- ordered In0.6Al0.4P0.8Sb0.2 (space group Imm2), -0.8% uniaxial strain along [100]: DD-r2SCANH theoretical smallest valence-to-conduction band gap at the same k-point 1.492 eV
- MgBi4O8 (space group P-1), +2% biaxial strain in the (001) plane, other dimensions held: GW (G₀W₀@HSE06) theoretical smallest valence-to-conduction band gap at the same k-point 2.569 eV
- AuLaO2 (space group R-3m), on the lattice of AgLaO2: HSE06 theoretical smallest valence-to-conduction band gap at the same k-point 3.996 eV
- Sc2InGaO6 (space group P-3m1): DD-r2SCANH theoretical smallest valence-to-conduction band gap at the same k-point 4.730 eV
- Mg2In2S3Te2 (space group P-3m1): DD-r2SCANH theoretical smallest valence-to-conduction band gap at the same k-point 2.755 eV
- ordered Mg0.8Hg0.2S0.2Se0.8 (space group R3m): HSE06 theoretical smallest valence-to-conduction band gap at the same k-point 1.706 eV
- InTe (space group C2/m), on the lattice of InSe: DD-r2SCANH+SOC theoretical smallest valence-to-conduction band gap at the same k-point 1.753 eV; vs observed: unstrained InTe (I4/mcm): band gap = 0.22 eV (polycrystal, optical absorption)
- Pb4CdSe5 (space group R-3m): GW (G₀W₀@PBE) theoretical smallest valence-to-conduction band gap at the same k-point 0.601 eV